First-principles data

Formula & Space group & System & Functional & Remark & Result & observed \\
\hline
FeBC & P-6m2 & - & LDA & - & density of states within about 0.2 eV of the Fermi level 0.413 states/eV per atom; mean Fermi velocity 3.543 10⁵ m/s; spin polarisation near the Fermi level -66.36 %; largest spin moment on one atom 2.553 μB & - \\
CuPSe₂ & R3m & - & PBE & - & lattice constant a 4.257 Å; lattice constant c 17.18 Å; density 4.665 g/cm³; mean distance to the nearest neighbour 2.357 Å & - \\
NbTiSr₂O₆ & P4/mmm & -1.5% isotropic strain within the (001) plane & r2SCAN & without LO-TO splitting & top optical phonon 800 cm⁻¹ & - \\
Hg6Si2O7 & - & sheet, +2.4% uniaxial strain along a shortest lattice vector & PBE & - & transverse strain in the plane -0.874 % & - \\
ordered In₀.₂₅Ga₀.₇₅Se & P3m1 & - & PBE+D3(BJ) & - & mean electron mass 0.09 electron masses & - \\
ZnHgSeTe & Pmm2 & +4.5% biaxial strain in the (001) plane & PBEsol & - & volume 29 Å³ per atom & - \\
defect chalcopyrite cadmium gallium telluride & I-4 & - & WC & - & energy of formation -0.3 eV per atom & - \\
FeMnTe₂ & - & two-dimensional crystal, uniaxial ΔL/L0 = +1% along the in-plane direction orthogonal to a shortest lattice vector & PBEsol & - & density of states within about 0.2 eV of the Fermi level 0.614 states/eV per atom; spin polarisation near the Fermi level 51.18 %; largest spin moment on one atom 2.084 μB; energy relative to the unstrained cell 0.089 meV/atom; uniaxial stress, positive in tension 0.056 N/m & - \\
ordered CuIn₀.₅Ga₀.₅O₂ & P2/m & -2% uniaxial deformation along [100] & LDA & - & lattice constant a 5.306 Å; lattice constant b 3.123 Å; lattice constant c 5.975 Å; density 6.610 g/cm³; mean distance to the nearest neighbour 1.870 Å; shortest distance from In to its first shell of neighbours 2.132 Å & - \\
Au3AgSn4 & Pmma & on the lattice of Au3CuSn4 & LDA (VWN) & - & density of states within about 0.4 eV of the Fermi level 0.355 states/eV per atom & - \\
ordered GaP₀.₅As₀.₅ & P3m1 & +3% isotropic strain within the (0001) plane & PBE0@PBE & - & calculated smallest direct gap 1.777 eV & GaP0.5As0.5 (alloy, F-43m): smallest direct gap 2.04 eV (polycrystal, 1e+17 carriers per cm³, 300 K, electroreflectance) \\
rock salt silver bromide & - & - & PW91 & without LO-TO splitting & top optical phonon 72 cm⁻¹ & highest zone-centre phonon 79 cm⁻¹ (290 K, far-infrared reflection) \\
Mn₂PI & R-3m & - & PBEsol & doubtful: it includes the strain energy of another functional's geometry & energy of formation -0.1 eV per atom & - \\
VPb₂ScO₆ & Amm2 & - & LDA & - & volume 13 Å³ per atom & - \\
ordered BaZr₀.₅Ti₀.₅O₃ & P4/mmm & +1.5% uniaxial deformation along [110] & PBEsol & - & energy relative to the unstrained cell 2.359 meV/atom; uniaxial stress, positive in tension 3.784 GPa & - \\
Sn₂Ge₃Si₇ & Cm & - & GFN1-xTB (tight binding) & - & volume 24 Å³ per atom & - \\
Al₂InPAs₂ & Imm2 & +1.2% isotropic strain within the (010) plane & PBE & - & energy relative to the unstrained cell 2.896 meV/atom; mean in-plane stress, positive in tension 1.582 GPa & - \\
PtZrAs₂Cl₂ & P2/m & at 3 gigapascals & PBE+D3(BJ) & - & density of states within about 0.2 eV of the Fermi level 0.361 states/eV per atom & - \\
bcc tantalum & - & +0.8% uniaxial deformation along [110] & BLYP & - & calculated band gap 0.0 eV & unstrained Ta (Im-3m): band gap 0 eV (a metal, no gap) \\
CSiO₄ & P-6m2 & - & r2SCAN & - & calculated band gap 6.1 eV & - \\
delafossite TaAgN₂ & R-3m & - & r2SCAN & - & calculated band gap 1.2 eV & - \\
TaMoSe₄ & P-6m2 & - & rev-vdW-DF2 & - & density of states within about 0.2 eV of the Fermi level 0.437 states/eV per atom & - \\
Pt₂NCl & P-4m2 & +1.6% isotropic strain within the (001) plane & PBEsol & - & lattice constant a 3.086 Å; lattice constant c 6.402 Å; density 11.97 g/cm³; mean distance to the nearest neighbour 2.123 Å; shortest distance from N to its first shell of neighbours 2.013 Å; longest distance from N to its first shell of neighbours 2.013 Å & - \\
double perovskite BiNaCs₂I₆ & - & -0.75% isotropic strain within the (111) plane & r2SCAN & - & lattice constant a 12.33 Å; density 4.464 g/cm³; mean distance to the nearest neighbour 3.320 Å; shortest distance from Bi to its first shell of neighbours 3.060 Å; longest distance from Bi to its first shell of neighbours 3.060 Å; strain normal to the (111) plane 0.735 % & - \\